Calculated properties

Cr5 Nb6 Ni1 (space group Immm), -3.6% uniaxial strain along [001], other dimensions held
functional: r²SCAN
average nearest-neighbor distance ⟨d<sub>NN</sub>⟩: 2.594 angstrom
min. Ni–1NN distance: 2.630 angstrom
d<sub>max</sub> from Ni to its first coordination shell: 2.691 angstrom

Cr2NbWN4 (space group P3m1)
functional: AM05
average DOS within approximately ±0.2 eV of the Fermi level: 0.411 states/eV per atom

PtNb2S6 (space group C2/m), at 2 GPa
functional: GFN1-xTB (tight binding)
remark: doubtful: it relaxed to a cell whose proportions differ from the given one's by over 8%
average DOS within approximately ±0.2 eV of the Fermi level: 0.315 states/eV per atom

C<sub>7</sub>H<sub>7</sub>NO<sub>2</sub>Te<sub>4</sub> (space group P2<sub>1</sub>/c)
functional: r²SCAN+rVV10
reciprocal of the direction-averaged inverse hole effective mass: 1.401 m_e

C1 La1 Si2 Ta2 (space group P4/mmm)
functional: MACE-MPA-0 (machine-learned potential)
cell volume per atom: 17.8 Å3/atom

Pb2MnNSb (space group P4/mmm)
functional: PBEsol+SOC
remark: not the ground state
computed bandgap: 0.00 eV

TiNbNi2Zn2 (space group P-3m1)
functional: GGA-PBEsol
average DOS within approximately ±0.2 eV of the Fermi level: 0.465 states/eV per atom

C2 Cs1 Cu1 (space group P4/mmm)
functional: SevenNet-0 (machine-learned potential)
minimum optical phonon frequency ω<sub>min</sub> at the Γ point (imaginary modes negative): 41.60 cm-1

BaLaFeSnO6 (space group Pc), spins ferromagnetic
functional: HSE
largest local magnetic moment (spin contribution): 4.216 μB

C<sub>16</sub>H<sub>4</sub>Cl<sub>4</sub>N<sub>4</sub> (space group P-1), at 1.5 GPa
functional: LDA
computed bandgap: 1.46 eV

ScPO4 (space group Cmcm)
functional: SevenNet-l3i5+D3(BJ) (machine-learned potential)
cell volume per atom: 11.9 Å3/atom
lab value: ScPO4 (I41/amd): volume = 10.43 Å³/atom (diffraction)

Br4 C6 F8 N2 O6 (space group P-1)
functional: r²SCAN+D3(BJ)
heat of formation: -0.78 eV per atom